cuprite (cuprous oxide), -1.2% (111) biaxial strain by revPBE+D3 → computed lowest direct bandgap 0.401 eV [experimental value: unstrained Cu2O (cubic, Pn-3m): band gap = 2.17 eV (298 K)]
HgClI (P-4m2), +4.5% shear strain between [100] and [001] by PBE+D3(BJ) → computed lowest direct bandgap 0.738 eV
trigonal selenium, +1% (0001) biaxial strain by PBE+D3(BJ) → computed lowest direct bandgap 0.606 eV [experimental value: unstrained Se (P3221): smallest direct gap = 1.95 eV (at an unstated temperature)]
copper gallium tungsten oxide (CuGaW2O8) (C2/c), -2% (100) biaxial strain by PBE0 → computed lowest direct bandgap 2.589 eV
potassium lithium tantalum oxide (KLiTa2O6) (R3m) by TPSS → computed lowest direct bandgap 2.833 eV
BiSbSeTe2, freestanding sheet, +3.2% in-plane uniaxial strain perpendicular to the shortest lattice vector by HSE06@PBE → computed lowest direct bandgap 1.266 eV
strontium titanium tin oxide (Sr2TiSnO6) (Fm-3m) by WC → computed lowest direct bandgap 3.190 eV
ordered Rb0.5K0.5Cl (P4/mmm), [100] axis strained uniaxially by +1.5% by HSE → computed lowest direct bandgap 6.162 eV
molybdenum trioxide-II, +1.6% axial strain along [010] at fixed cross-section by optB88-vdW → computed lowest direct bandgap 2.631 eV [experimental value: MoO3 (orthorhombic alpha-MoO3, Pnma): smallest direct gap = 3.2 eV (nanostructure, diffuse reflectance spectroscopy)]
scandium bismuth aluminum oxide (ScBiAl2O6) (R3), constrained to the ScBiFe2O6 lattice by r2SCAN+rVV10 → computed lowest direct bandgap 3.797 eV
scheelite-type lutetium orthovanadate by B3LYP → computed lowest direct bandgap 4.342 eV [experimental value: LuVO4 (I41/amd): band gap = 3.79 eV (normal-incidence reflectance maximum)]
AgYSi2O6 (P4/mmm), pressurized to 4 GPa by HSE06@PBE → computed lowest direct bandgap 6.296 eV
wolframite-type MgWO4 (P2/c), -2% biaxial strain in the (010) plane by mBJ → computed lowest direct bandgap 4.212 eV [experimental value: unstrained MgWO4 (wolframite, P2/c): band gap = 4.06 eV (direct, optical absorption)]
Mg4SnSiO8 (F-43m) by AM05 → computed lowest direct bandgap 3.218 eV
lanthanum aluminate (I4/mcm) by PBE0@PBE → computed lowest direct bandgap 6.012 eV [experimental value: LaAlO3 (R-3c): band gap = 5.6 eV (single crystal, optical measurement)]
ScInAlN3 (P3m1), +0.75% uniaxial strain along [11-20] by HSE → computed lowest direct bandgap 2.963 eV